yttrium scandium gallium nitride YScGaN3 in P3m1, no. 156, biaxially strained by +1.5% in the (0001) plane by PET-OMat-S+D3(BJ) (machine-learned potential) → energy relative to the unstrained cell 6.787 meV/atom, mean in-plane stress, positive in tension 5.977 GPa
NiSnCl6 in R3, on the lattice of NiSnBr6 by DFT-LDA → magnetic moment 0.25 μB per atom
barium ruthenium phosphide BaRu2P2 in I4/mmm, no. 139 by RPBE → volume 20.7 Å³ per atom
tricobalt tetrasulfide (Co3S4) in Fd-3m, no. 227, biaxially strained by +2.25% in the (001) plane by MACE-MPA-0 (machine-learned potential) → lowest optical phonon at the zone centre (negative if imaginary) 107.4 cm⁻¹
AlB7N6P2 in Cm, no. 8, at 3 GPa by mBJ → calculated smallest direct gap 1.904 eV
scandium gallium aluminum nitride ScGa2AlN4 in P3m1, no. 156, biaxially strained by +2.4% in the (0001) plane by GGA-PBE → hole mass (harmonic mean over directions) 1.870 m_e, energy relative to the unstrained cell 13.49 meV/atom, mean in-plane stress, positive in tension 7.164 GPa
BaIn2SnO6 in P4/mmm by GGA-PBE (remark: doubtful: it includes the strain energy of another functional's geometry) → formation energy -1.20 eV per atom
rock-salt sodium hydride by GGA-PBEsol → Poisson's ratio (Hill average) 0.170, longitudinal speed of sound in a polycrystal 5.955 km/s, transverse speed of sound in a polycrystal 3.756 km/s, elastic Debye temperature 513.6 K
VCl2 in C2/m, +1.5% shear strain between [010] and [001] by PBE+D3(BJ) → mean distance to the nearest neighbour 2.447 Å, shortest distance from Cl to its first shell of neighbours 2.447 Å, longest distance from Cl to its first shell of neighbours 2.459 Å
La8Te in P-62m, +3% shear strain between [11-20] and [1-100] by PET-MAD-S 1.6 (machine-learned potential) → energy relative to the unstrained cell -0.732 meV/atom, shear stress 0.383 GPa
safflorite (cobalt diarsenide) in Pnnm, no. 58, uniaxially strained by -1% along [100] by GGA-PBE → density of states within about 0.2 eV of the Fermi level 0.340 states/eV per atom, energy relative to the unstrained cell 0.866 meV/atom, uniaxial stress, positive in tension -1.685 GPa
CsPbCl2Br perovskite in P4/mmm, no. 123 by GW (G0W0 from PBE) → calculated smallest direct gap 2.710 eV; vs observed: CsPbCl2Br (alloy, Pnma): band gap = 2.88 eV
copper zinc oxide CuZn3O4 in Cm, no. 8 by SevenNet-l3i5 (machine-learned potential) → volume 12.3 Å³ per atom
MgEuGa intermetallic in Pnma, no. 62 by PBE+U → volume 26.6 Å³ per atom
NaSn3 intermetallic in Pm-3m, no. 221 by GGA-PBEsol → lowest optical phonon at the zone centre (negative if imaginary) 57.19 cm⁻¹
NbMoReWS8 in Pmm2, no. 25, biaxially strained by +2% in the (010) plane by GFN1-xTB (tight binding) (remark: doubtful: it relaxed to a cell whose proportions differ from the given one's by over 8%) → density of states within about 0.4 eV of the Fermi level 0.491 states/eV per atom, mean in-plane stress, positive in tension 2.745 GPa
calcium lead tin fluoride Ca2PbSnF8 in P4mm, no. 99 by PBE+D3(BJ) → electron effective mass 0.66 electron masses
wurtzite boron nitride, uniaxially strained by -2.4% along [11-20] by GLLB-SC → calculated smallest direct gap 10.68 eV; vs observed: BN (hexagonal (h-BN), P63/mmc): smallest direct gap = 6.4 eV (film, 300 K, photocurrent spectroscopy)
orthorhombic Ag2SO4 in Fddd, -3% biaxial strain in the (100) plane, other dimensions held by GGA-PBEsol → electron effective mass 0.48 electron masses
titanium vanadium sulfide TiVS4 in P-3m1, no. 164, biaxially strained by -0.8% in the (0001) plane by PBE+D3(BJ) → lattice constant a 3.233 Å, lattice constant c 11.12 Å, density 3.746 g/cm³, mean distance to the nearest neighbour 2.368 Å, shortest distance from Ti to its first shell of neighbours 2.383 Å, longest distance from Ti to its first shell of neighbours 2.383 Å
titanium platinum selenide TiPtSe4 in P-3m1, no. 164, lattice fixed to that of CrPtSe4 by DFT-LDA → density of states within about 0.2 eV of the Fermi level 0.325 states/eV per atom
LaRu3Si2 in P6/mmm by GGA-PBEsol → volume 16.3 Å³ per atom; vs observed: LaRu3Si2 (P63/m): volume = 16.55 Å³/atom (diffraction)
ordered Ga0.5Al0.5As in C222, no. 21 by GLLB-SC → calculated smallest direct gap 1.742 eV
YScAlN3 in P21, on the lattice of YGaAlN3 by GGA-PBE → mean distance to the nearest neighbour 1.955 Å, mean distance from the Sc site to its 4 nearest neighbours 2.062 Å